DFT results

Task: estimate the PBE0@PBE result for Ga2AlP3 in P3m1.
Answer: calculated direct band gap 2.978 eV

Q: What does PW91 give for ordered Rb2K0.5Na0.5AuO in P4/mmm?
A: The calculated direct band gap is 0.490 eV.

Q: What does DFT-HSE06 give for a 2D slab of GeBiSbTe4 (uniaxial strain εyy = -2%, y in-plane and ⊥ shortest lattice vector)?
A: The calculated direct band gap is 0.803 eV.

Q: What does PBE0@PBE give for a 2D slab of PbZnSe2?
A: The calculated direct band gap is 2.691 eV.

Task: estimate the DFT-r2SCAN result for high-temperature clinoenstatite (MgSiO3) in C2/c.
Answer: calculated direct band gap 5.486 eV
When MgSiO3 (enstatite, Pbca) is measured, the band gap is 8.8 eV (300 K, normal-incidence specular reflectance).

Q: What does GW (G0W0 from PBE) give for rutile tin(IV) oxide (pressurized to 8 GPa)?
A: The calculated direct band gap is 2.755 eV.
In experiments on SnO2 (tetragonal, P42/mnm) at ambient pressure, the band gap is 3.6 eV.

Task: estimate the revPBE result for AlScTa2O8 in P2 (pressurized to 8 GPa).
Answer: calculated direct band gap 4.035 eV

Task: estimate the GW (G0W0 from PBE) result for ordered CdSe0.5Te0.5 in P-4m2.
Answer: calculated direct band gap 1.110 eV

Q: What does GW (G0W0 from LDA) give for zinc-blende indium monophosphide in F-43m (-2.25% uniaxial strain parallel to [110])?
A: The calculated direct band gap is 1.163 eV.
Measurements on unstrained InP (cubic (-43m), F-43m) find a band gap of 1.35 eV.

Q: What does HSE06@PBE give for AlBiO3 in R-3?
A: The calculated direct band gap is 4.502 eV.

Task: estimate the PBE0 result for NaPb2LaTi4O12 in P-42m.
Answer: calculated direct band gap 3.705 eV

Q: What does DFT-PBEsol give for wurtzite aluminium nitride (pressurized to 9 GPa)?
A: The calculated direct band gap is 4.305 eV.
Experimentally, AlN (2H, P63mc) at ambient pressure has a band gap of 6.2 eV (300 K).

Task: estimate the r2SCAN+D3(BJ) result for InGaS3 in R32.
Answer: calculated direct band gap 1.180 eV
Experiment gives InGaS3 (P61) a band gap of 2.73 eV (imaging spectroscopic ellipsometry).

Q: What does DFT (LDA) give for GaAlN2 in P3m1 (+0.5% biaxial strain in the (10-10) plane)?
A: The calculated direct band gap is 2.798 eV.

Task: estimate the HSE06@PBE result for post-perovskite MgGeO3 in Cmcm.
Answer: calculated direct band gap 4.518 eV
In the lab, MgGeO3 (Pbca) shows an optical gap of 5.68 eV (polycrystal, 295 K, diffuse reflectance).

Task: estimate the GLLB-SC result for TaVO5 in P2_1/m (pressurized to 8 GPa).
Answer: calculated direct band gap 3.289 eV